Calculated properties

| crystal | symmetry | system | theory | electron work function [eV] | lab value |
|---|---|---|---|---|---|
| Al<sub>2</sub>Ti (100) | #65 | 3.9-Å-thick slab | DFT (r2SCAN) | 4.25 | - |
| fluorite-type CoSi2 | Fm-3m | (110) surface, 9.4 Å film | DFT (PBEsol) | 4.96 | CoSi2 (Fm-3m): work function = 4.4 eV (approximate mid-value of reported values) |
| AuCuSn<sub>8</sub> (100) | #21 | 9.7-Å-thick slab | DFT (PBEsol) | 4.34 | - |
| rhombohedral graphite (carbon) | #166 | nanosheet, 1 layer thick | DFT (PBEsol) | 4.35 | C (graphene monolayer, P63/mmc): work function = 4.47 eV (monolayer, UPS) |
| MnP-type iridium monosilicide (100) | #62 | 11.1-Å-thick slab | DFT (PBEsol) | 5.05 | IrSi (Pnma): work function = 5.08 eV (photoemission in UHV) |
| AlNbRu<sub>2</sub> (110) | #225 | 4.4-Å-thick slab | DFT (PBEsol) | 4.71 | - |
| CHfW (11-20) | #156 | 4.6-Å-thick slab | DFT (PBEsol) | 3.58 | - |
| Mo (molybdenum) | - | thin (111)-oriented layer, approximately 13 Å thick | DFT (PBE) | 3.97 | - |